DFT results

[DFT-r2SCAN] monoclinic Co2PdAu6 in C2/m: average volume per atom = 16.2 Å3/atom
[HISS] monoclinic LiGaSi2O6 in C2/c, (001) surface plane, slab thickness = 7.4 Å: electron affinity = 3.09 eV
[DFT (LDA)] cubic perovskite thallium manganese chloride, neutral vacant Cl site, 30-atom supercell, elemental reference states (remark: doubtful: it includes the strain energy of another functional's geometry): defect formation enthalpy ΔH_f = 4.24 eV
[MACE-MPA-0 (machine-learned potential)] orthorhombic Pt5Zn3 in Cmmm: polycrystalline shear modulus in the Voigt-Reuss-Hill approximation = 64.63 GPa, VRH Young's modulus = 173.9 GPa, Poisson's ratio (Hill) = 0.345
[DFT-PBEsol] monoclinic KAuCl2 in C2/m, (100) surface plane, slab thickness = 16.3 Å: surface energy γ = 0.06 J/m^2
[revTPSS] Ta in Pm-3n: calculated bandgap = 0.00 eV; vs measured: Ta (Im-3m): band gap 0 eV (a metal, no gap)
[DFT-PBEsol] Zr6ZnBi2 in P-62m: heat of formation = -0.39 eV per atom
[DFT-r2SCAN] tetragonal iron digermanide in I4/mcm, Na on the Ge site, on 1 of 16 sublattice sites: length of lattice vector a = 5.978 Å, length of lattice vector c = 4.930 Å, average distance from the dopant site to its 15 nearest neighbors = 2.968 Å, volume change per atom = 2.264 %
[DFT-HSE06] tetragonal LiYS2 in I4_1/amd, (100) surface plane, slab thickness = 10.8 Å: calculated min. direct gap = 3.079 eV
[PBEsol+D3] monoclinic InSb3STe5 in Cm, freestanding sheet, layer count 1 (remark: doubtful): ionisation energy = 5.07 eV
[DFT-PBEsol] tetragonal BeSiSb2 in I-42d, (110) surface plane, slab thickness = 10.2 Å: surface energy γ = 0.86 J/m^2
[DFT-HSE06] ScSH in P-6m2, (11-20) surface, 6.9 Å film: electron affinity = 3.45 eV
[AM05] monoclinic monocalcium aluminate in P2_1/m: calculated widest band gap in the vicinity of the Fermi level = 5.173 eV, calculated energy gap between occupied and unoccupied states = 5.173 eV
[DFT-r2SCAN] monoclinic Pb3STeSe in C2: enthalpy of mixing ΔH_mix from the C2/m end members Pb3SSe2 and Pb3STe2 = 10.99 meV atom⁻¹
[DFT-PBEsol] orthorhombic SrNiIn4 in Cmcm, (110) surface plane, slab thickness = 12.9 Å: E_vac − E_F = 3.51 eV
[DFT-PBEsol] SrCaMg4O6 in C2: heat of formation = -2.71 eV per atom
[DFT-r2SCAN] wolframite-type scandium tantalate, Cr on the Sc site, on 1 of 4 sublattice sites: substitutional energy = 4.08 eV
[optB88-vdW] tetragonal YHfGe in P4/nmm, Sc on the Hf site, on 1 of 8 sublattice sites: mean density of states in a window of roughly ±0.4 eV centred on E_F = 0.804 states/eV per atom
[DFT-PBEsol] tetragonal Pu2Ni2Sn in P4/mbm, (100) surface plane, slab thickness = 10.5 Å (remark: not the ground state): E_vac − E_F = 3.03 eV
[HISS] laurionite-type SrHOI, (110) surface plane, slab thickness = 9.2 Å: electron affinity = 1.95 eV
[DFT-HSE06] CaSn2O4 in Imma: calculated widest band gap in the vicinity of the Fermi level = 2.476 eV, calculated energy gap between occupied and unoccupied states = 2.476 eV
[DFT-r2SCAN] monoclinic CuSnSbSe3 in P2_1/m, (010) surface plane, slab thickness = 6.0 Å: calculated bandgap = 0.81 eV
[DFT-HSE06] Sr2AsI in R-3m, (11-20) surface, 18.2 Å film: surface energy γ = 0.63 J/m^2
[DFT-r2SCAN] monoclinic Zr13V2Ni12Al3 in Pm, pair in the far arrangement: mean density of states in a window of roughly ±0.4 eV centred on E_F = 0.756 states/eV per atom, spin polarization near E_F = 2.21 %, cell spin magnetic moment = 3.747 μ_B, largest atomic spin magnetic moment = 2.366 μ_B
[DFT-HSE06] orthorhombic CaV2O5 in Pmmn, Fe on the vanadium site, on 1 of 8 sublattice sites (remark: not the ground state): calculated energy gap between occupied and unoccupied states = 1.742 eV, cell spin magnetic moment = 11 μ_B, largest atomic spin magnetic moment = 3.866 μ_B
[HSE06@PBE] cubic potassium hexafluoroantimonate(V) in Fm-3m, (001) surface plane, slab thickness = 13.6 Å: ionisation energy = 11.46 eV
[GLLB-SC] monoclinic HgMg2S2Se in Cm: electron effective mass = 0.18 m0
[DFT-r2SCAN] LaGe2TaO8 in I-4, In substituting for Ge (site 1 of 2), 1 in 4: cell spin magnetic moment = 1 μ_B, largest atomic spin magnetic moment = 0.602 μ_B
[r2SCAN+D3(BJ)] α-cristobalite germanium oxide in P4_12_12: calculated widest band gap in the vicinity of the Fermi level = 4.200 eV, calculated energy gap between occupied and unoccupied states = 4.200 eV; vs measured: GeO2 (rutile, P42/mnm): band gap 4.6 eV (single crystal, spectroscopic ellipsometry)
[PBEsol+DMFT] Cu2Sb-type manganese aluminum germanide in P4/nmm, Fe on the Al site, on 1 of 8 sublattice sites: highest long-lived on-site d-electron moment in the paramagnetic (PM) phase = 2.178 μ_B, largest equal-time local magnetic moment of any d shell = 2.723 μ_B
[DFT (LDA)] tetragonal AgAl4 in I4/mmm, (101) surface plane, slab thickness = 11.4 Å (remark: doubtful): mean density of states in a window of roughly ±0.2 eV centred on E_F = 0.450 states/eV per atom
[DFT-PBEsol] Y4C2Te, thin film exposing the (11-20) face, roughly 7 angstroms thick, using the ordered phase's crystallographic axes: E_vac − E_F = 2.93 eV